Simulation summary

r2SCAN+rVV10 gives CsFrTe (Pnma) a volume of 49.2 Å³ per atom.
DFT-PBE predicts that VIr3 (I4/mmm) has a volume of 14.1 Å³ per atom. Measurements on VIr3 (Pm-3m) find a volume of 13.83 Å³/atom (diffraction).
r2SCAN+rVV10 gives ClGdI2 (C2/m) a volume of 40.8 Å³ per atom.
r2SCAN+rVV10 gives Cl6FeW (Cc) a volume of 22.4 Å³ per atom.
DFT-r2SCAN gives La8Se7 (Fm-3m) a volume of 30.1 Å³ per atom.
DFT-r2SCAN predicts that PdPtSe2 (Pmmm) has a volume of 21.8 Å³ per atom.
r2SCAN+rVV10 gives Br9In3Rb2 (P-3m1) a volume of 32.4 Å³ per atom.
DFT-r2SCAN gives MnNa2NiO4 (Imma) a volume of 9.8 Å³ per atom.
DFT-r2SCAN predicts that BaAgTiRuO6 (P4mm) has a volume of 12.4 Å³ per atom.
optB86b-vdW predicts that As3Ge2Sn (Cm) has a volume of 25.2 Å³ per atom.
DFT-r2SCAN gives LaFeSiO5 (C2/c) a volume of 12.1 Å³ per atom.
DFT-PBE gives CuF8Sb (Cmme) a volume of 17.3 Å³ per atom.
r2SCAN+D4 gives PaXeF9 (P-1) a volume of 15.9 Å³ per atom.
DFT-r2SCAN predicts that Cu2O10P2U (C2/m) has a volume of 13.1 Å³ per atom.
DFT-r2SCAN predicts that Al6C7N2Si4 (R-3m) (non-spin-polarized) has a volume of 10.8 Å³ per atom.
r2SCANh predicts that Na4LiAu3O4 (Pmn21) has a volume of 16.4 Å³ per atom.